We ran r²SCAN on BaCrP2O8 (space group No. 12) and found that its mean atomic volume is 13.2 Å³ per atom.

Experiment gives Au3F8 (P21/c) a volume of 14.71 Å³/atom (diffraction). We ran r²SCAN+rVV10 on Au3F8 (space group No. 14) and found that its mean atomic volume is 14.0 Å³ per atom.

We ran r²SCAN+rVV10 on TaBaSe3 (space group No. 194) and found that its mean atomic volume is 26.1 Å³ per atom.

We ran r²SCAN+rVV10 on Na2B12I12 (space group No. 2) and found that its mean atomic volume is 27.4 Å³ per atom.